Calculated properties

r²SCAN+rVV10 run on RbBi₂CuTe₄ (Cmcm, #63) finished: formation energy = -0.42 eV per atom
DFT-r2SCAN run on ZnMnSe₂ (R3m, #160) finished: formation energy = -0.88 eV per atom
DFT-r2SCAN run on Tl₂RhF₆ (I4/mmm, #139) finished: formation energy = -1.92 eV per atom
DFT-r2SCAN run on Y₄MnFe₃O₁₂ (P2₁/c, #14) finished: formation energy = -2.86 eV per atom
DFT-HSE06 run on barium germanate (Cmcm, #63) finished: formation energy = -2.29 eV per atom
DFT-r2SCAN run on La₂Co₆Ni₁₁C₃ (R3̄m, #166) finished: formation energy = 0.01 eV per atom
DFT-r2SCAN run on Sc₂Pt₂Sn (P3m1, #156) finished: formation energy = -1.13 eV per atom
r²SCANh run on Ta3N5 (Cmcm) finished: formation energy = -1.29 eV per atom; vs observed: formation enthalpy -849.8 kJ/mol (powder, high-temperature oxide melt drop solution calorimetry)
DFT-PBE run on ScBeAl (Cmcm, #63) finished: formation energy = -0.27 eV per atom
HSEsol run on CsNbI₄Cl₂ (Cm, #8) finished: formation energy = -1.07 eV per atom
DFT-PBE run on LaNiBN (P4/nmm, #129) finished: formation energy = -0.94 eV per atom
DFT-r2SCAN run on PdBeGa₂ (Cmcm, #63) finished: formation energy = -0.10 eV per atom
DFT-r2SCAN run on Pt3Tl4Bi2 (I4/mcm) finished: formation energy = -0.10 eV per atom
DFT-r2SCAN run on RbZn₂P₃ (Imm2, #44) finished: formation energy = -0.23 eV per atom
DFT-PBE run on magnesium stannide (P6̄2m, #189) finished: formation energy = -0.12 eV per atom; vs observed: Mg2Sn (antifluorite, Fm-3m): formation enthalpy -76.57 kJ/mol (300 K)
DFT-PBE run on CsGeF₅ (R3̄c, #167) finished: formation energy = -2.63 eV per atom
r²SCAN+rVV10 run on Hg₃Te₂At₂ (R3̄m, #166) finished: formation energy = -0.17 eV per atom
DFT-r2SCAN run on Rb₂Be₂MnS₄ (C2/c, #15) finished: formation energy = -1.29 eV per atom
HSEsol run on BaMg₂CdTe₄ (I4̄2m, #121) finished: formation energy = -1.05 eV per atom
DFT-r2SCAN run on CrReO₆ (P1, #1) finished: formation energy = -1.67 eV per atom
r²SCAN+U run on Ca₂FeNbO₆ (P2₁/c, #14) finished: formation energy = -2.92 eV per atom
DFT-PBE run on Rb₃AlO₃ (C2/m, #12) finished: formation energy = -1.88 eV per atom
r²SCAN+U run on Cs₂CoO₃ (Cm, #8) finished: formation energy = -1.28 eV per atom
DFT-PBE run on U₄Zn₇Ge₆ (Im3̄m, #229) finished: formation energy = -0.11 eV per atom
DFT-r2SCAN run on Ba₂TeClF₂ (Cmmm, #65) finished: formation energy = -3.15 eV per atom
r²SCAN+rVV10 run on KAu₂BiP₂ (C2/c, #15) finished: formation energy = -0.20 eV per atom
r²SCAN+U run on Sr6Ni2ReO12 (P1) finished: formation energy = -2.46 eV per atom
r²SCAN+rVV10 run on Fr5I3BrCl (R3m) finished: formation energy = -1.88 eV per atom
DFT-PBE run on Rb₂KScF₆ (I4/m, #87) finished: formation energy = -3.30 eV per atom
DFT-r2SCAN run on YCuAsP (P4/nmm, #129) finished: formation energy = -0.99 eV per atom
HSEsol run on rock-salt thallium(I) chloride (Fm3̄m, #225) finished: formation energy = -1.01 eV per atom; vs observed: TlCl (Pm-3m): formation enthalpy -204.1 kJ/mol (298 K)
r²SCAN+rVV10 run on ordered Mg₀.₇₅Cd₀.₂₅S (Cmmm, #65) finished: formation energy = -1.44 eV per atom